Computed values

- InRuZr<sub>6</sub> [R-3, No. 148]: MACE-MPA-0 (machine-learned potential) (remark: without LO-TO splitting) highest optical phonon frequency at Γ 154 1/cm
- BiMnSe<sub>2</sub>Br(0 1 0) slab [Pnma, No. 62], t<sub>film</sub> = 8.0 Å: r2SCAN+rVV10 (remark: not the ground state) EA 4.0 eV
- AlMoTiC [P6<sub>3</sub>mc, No. 186], neutral Mo vacancy (V<sub>Mo</sub>), 32 atoms per supercell, pure elements as reference: DFT-PBEsol defect formation energy 3.7 eV
- InZn<sub>3</sub>, (001) film, approx. thickness 8 Å, Al instead of the outermost In: DFT-r2SCAN work function Φ 4.1 eV
- Co<sub>5</sub>Si<sub>3</sub> [P6<sub>3</sub>/mcm, No. 193], neutral Co vacancy (V<sub>Co</sub>) (15-fold site), Co-rich case, periodic cell with 32 atoms: DFT-PBEsol defect formation energy 0.7 eV
- FeC<sub>6</sub>Sn<sub>2</sub>N<sub>6</sub> [P-3, No. 147]: r2SCAN+D3(BJ) length of lattice vector a 7.184 Å, lattice parameter c 5.259 Å, ρ 3.174 g/cc, nearest-neighbor distance averaged over all atoms 1.356 Å, average layer spacing d<sub>avg</sub> 5.259 Å; vs experiment: a = 7.181, c = 5.364 Å (Rietveld refinement of X-ray and neutron powder diffraction)
- ordered ZnS<sub>0.5</sub>Se<sub>0.5</sub> [Pmc2<sub>1</sub>, No. 26], neutral Cu interstitial (Cu<sub>i</sub>), 32 atoms per supercell, pure elements as reference: r2SCAN+D4 defect formation energy 3.2 eV
- B<sub>3</sub>As<sub>2</sub>Sb [I-4m2, No. 119], substitutional S impurity at the As site (S<sub>As</sub>), substitution level 1/10: DFT-PBEsol (remark: doubtful) ΔE<sub>sub</sub> 1.3 eV
- RuCrTa<sub>6</sub>(1 0 0) slab [I4/mmm, No. 139], t<sub>film</sub> = 11.2 Å: DFT-PBEsol surface energy per unit area 2.9 J/m2
- V<sub>2</sub>Sc(1 1 0) slab [I4/mmm, No. 139], t<sub>film</sub> = 6.7 Å: DFT-r2SCAN nearest-neighbor distance averaged over all atoms 2.526 Å, vertical distance between the film's topmost and bottommost nuclei 4.895 Å, shortest interatomic distance d<sub>min</sub> 2.333 Å
- V8Zn [I4/mmm], Cr substituting for V (next to 12 V and 2 Zn), 1 in 24: DFT-r2SCAN ΔE<sub>sub</sub> 0.4 eV
- GaInTe<sub>3</sub>(0 1 0) slab [Cc, No. 9], t<sub>film</sub> = 12.8 Å: DFT-HSE06 theoretical energy band gap 1.6 eV